crystal & space group & system & theory & remark & result & measured \\
\hline
C15 NbCr2 & Fd-3m & - & optB86b-vdW & - & isotropic shear modulus 59.7 GPa; isotropic Young's modulus 165 GPa; isotropic Poisson's ratio 0.384; elastic constant C11 307 GPa; elastic constant C12 204 GPa; elastic constant C13 204 GPa & shear modulus = 79.6 GPa (experiment quoted from Chu et al. 1995), Young's modulus = 220 GPa (Laves, 298 K, approximate value), Poisson's ratio = 0.32 (experiment quoted from Thoma et al. 1997) \\
BaMnO3 & P63mc & - & PBE+D3 & in its own antiferromagnetic order & magnetic moment 0.00 μB/atom & - \\
GGG (Ga$_{5}$Gd$_{3}$O$_{12}$) & - & - & HSE06 & - & volume 11.9 Å³/atom & volume = 11.87 Å³/atom (diffraction) \\
cubic Ba$_{2}$O$_{6}$TaYb & #225 & - & PBE+D3 & - & spin moment of Yb 0.84 μB & - \\
stibnite S$_{3}$Sb$_{2}$ & - & - & HSE06 & - & volume 26.1 Å³/atom & volume = 24.41 Å³/atom (diffraction) \\
ICl & P21/c & - & rVV10 & - & volume 33.5 Å³/atom & volume = 35.72 Å³/atom (diffraction) \\
cubic Cu$_{2}$NiSn & #225 & - & PBEsol & - & lattice constant a 5.977 Å & a = 5.92 Å (Cu2AlMn type (L21)) \\
B6P & R-3m & on the r2SCAN structure & r2SCANh & - & calculated band gap 3.19 eV & band gap = 3.3 eV (boron carbide type, 300 K, indirect, E perpendicular to c, optical absorption) \\